DFT results

| crystal | space group | case | functional | remark | enthalpy of formation [eV per atom] | measured |
|---|---|---|---|---|---|---|
| In4As3P | P-43m | - | MACE-MPA-0 (machine-learned potential) | - | -0.2 | - |
| W2CrCo3Ga2 | Pn-3m | - | DFT (PBE) | - | 0.0 | - |
| Ag6MgO4 | P6_3mc | - | MACE-MPA-0 (machine-learned potential) | - | -0.5 | - |
| BiTaC2 | P3m1 | - | PBE+D3(BJ) | - | 0.8 | - |
| In2GaAlS6 | R3 | - | SevenNet-0 (machine-learned potential) | - | -0.6 | - |
| MgZn3O4 | Cm | - | DFT (PBEsol) | - | -1.8 | - |
| Er2CoSi2 | C2/m | - | DFT (PBE) | - | -0.8 | - |
| Sc2NF2Br | P-6m2 | - | DFT (PBEsol) | - | -2.9 | - |
| YScAlN3 | Imm2 | - | DFT (PBE) | doubtful: it includes the strain energy of another functional's geometry | -1.5 | - |
| AuCu5Sn4Bi2 | Cm | - | PET-OMAD-S (machine-learned potential) | - | 0.0 | - |
| ZrTi4N5 | R-3m | - | MACE-MPA-0 (machine-learned potential) | - | -1.7 | - |
| B5AlN3Sb3 | Pm | - | DFT-LDA | doubtful: it includes the strain energy of another functional's geometry | 0.1 | - |
| CuMo3 | R-3m | - | vdW-DF-cx | doubtful: it includes the strain energy of another functional's geometry | 0.4 | - |
| Al3B3N4P2 | Cm | - | DFT-LDA | - | -0.7 | - |
| WMo3Te8 | P-6m2 | - | DFT (PBE) | doubtful: it includes the strain energy of another functional's geometry | -0.1 | - |
| Ga2YBN4 | Cm | - | DFT (PBE) | doubtful: it includes the strain energy of another functional's geometry | -0.3 | - |
| Ta5HfC6 | P-3m1 | - | WC | doubtful: it includes the strain energy of another functional's geometry | -0.7 | - |
| NaSb | P6_3/mmc | started as wurtzite | r2SCAN+D4 | doubtful: it includes the strain energy of another functional's geometry | 0.3 | NaSb (P21/c): formation enthalpy = -66.2 kJ/mol (at 298 K) |
| Hf2ZrSiO8 | P2 | - | SCAN | doubtful: it includes the strain energy of another functional's geometry | -3.5 | - |
| InGa3B4O12 | R32 | - | DFT (PBE) | - | -2.1 | - |
| LaLuCO | R3m | - | DFT (PBEsol) | - | -1.6 | - |
| TaZrV2Si4 | Pmm2 | - | DFT (r2SCAN) | - | -0.3 | - |
| TaW3S4Se4 | P3m1 | - | PET-MAD-S 1.6 (machine-learned potential) | doubtful: it includes the strain energy of another functional's geometry | -0.8 | - |
| Cu2BrI | P3m1 | - | DFT (PBEsol) | - | -0.3 | - |
| ZrNi6Ge3Si3 | P-6m2 | - | DFT (r2SCAN) | - | -0.4 | - |
| InCu3O2 | Cmce | - | DFT (PBEsol) | - | -0.4 | - |
| Al4TeSeS2 | P3m1 | - | optB88-vdW | doubtful: it includes the strain energy of another functional's geometry | -0.8 | - |
| Ir2N | P6_3/mmc | - | RPBE | doubtful: it includes the strain energy of another functional's geometry | 1.0 | - |
| In2AlP3 | P-3m1 | - | DFT (PBEsol) | - | -0.1 | - |
| CdZn4S5 | R3m | - | DFT (PBEsol) | - | -0.8 | - |
| VSnS4 | P3m1 | - | PBE+D3(BJ) | - | -0.6 | - |
| HfWGe2Si2 | C2 | - | DFT (PBE) | - | -0.2 | - |